We ran DFT-r2SCAN on Sb3O4F (P2_1/c, monoclinic) and found that its ratio of bulk modulus to shear modulus is 1.40, its longitudinal wave velocity is 2.97 km/s, its transverse elastic wave velocity vt is 1.79 km/s, its average elastic wave velocity vm is 1.98 km/s, its θ_Debye is 228 K and its κph,min is 0.54 W/mK. We ran DFT-r2SCAN on Sc2Ni3CuSi4 (P-4m2, tetragonal) (remark: metallic, and in good metals electrons carry most of the heat) and found that its ratio of bulk modulus to shear modulus is 2.44, its longitudinal wave velocity is 6.70 km/s, its transverse elastic wave velocity vt is 3.45 km/s, its average elastic wave velocity vm is 3.86 km/s, its θ_Debye is 480 K and its κph,min is 1.3 W/mK. We ran r²SCAN+U on Ti2O3 (P-1) and found that its ratio of bulk modulus to shear modulus is 2.50, its longitudinal wave velocity is 7.93 km/s, its transverse elastic wave velocity vt is 4.05 km/s, its average elastic wave velocity vm is 4.54 km/s, its θ_Debye is 611 K and its κph,min is 1.8 W/mK. As measured, Ti2O3 (R-3c) has a Debye temperature of 674 K (calorimetric, specific heat). As measured, Ti2O3 (α-Al2O3 type, R-3c) has a longitudinal speed of sound of 8.535 km/s (296 K, Hill average of single-crystal constants, ultrasonic pulse) and a transverse speed of sound of 4.529 km/s (300 K, Hill average of single-crystal constants, ultrasonic pulse). When Cu2HfSe3 (P21/m) is calculated with r²SCAN+rVV10, the ratio of bulk modulus to shear modulus is 1.80, the longitudinal wave velocity is 2.88 km/s, the transverse elastic wave velocity vt is 1.63 km/s, the average elastic wave velocity vm is 1.81 km/s, the θ_Debye is 194 K and the κph,min is 0.44 W/mK. We ran r²SCAN+rVV10 on C5H15NO7P2 (P-1, triclinic) and found that its ratio of bulk modulus to shear modulus is 2.22, its longitudinal wave velocity is 4.47 km/s, its transverse elastic wave velocity vt is 2.37 km/s, its average elastic wave velocity vm is 2.65 km/s, its θ_Debye is 388 K and its κph,min is 1.2 W/mK. When AgAuZn6 (R-3, rhombohedral) is calculated with DFT-r2SCAN (remark: metallic, and in good metals electrons carry most of the heat), the ratio of bulk modulus to shear modulus is 2.82, the longitudinal wave velocity is 3.94 km/s, the transverse elastic wave velocity vt is 1.94 km/s, the average elastic wave velocity vm is 2.17 km/s, the θ_Debye is 262 K and the κph,min is 0.71 W/mK. We ran DFT-r2SCAN on Sr2ScPt4Al3 (P-4m2) (remark: metallic, and in good metals electrons carry most of the heat) and found that its ratio of bulk modulus to shear modulus is 3.67, its longitudinal wave velocity is 3.89 km/s, its transverse elastic wave velocity vt is 1.74 km/s, its average elastic wave velocity vm is 1.96 km/s, its θ_Debye is 213 K and its κph,min is 0.55 W/mK. We ran DFT-r2SCAN on barite-type perchlorate of potash and found that its ratio of bulk modulus to shear modulus is 2.22, its longitudinal wave velocity is 3.67 km/s, its transverse elastic wave velocity vt is 1.94 km/s, its average elastic wave velocity vm is 2.17 km/s, its θ_Debye is 263 K and its κph,min is 0.69 W/mK.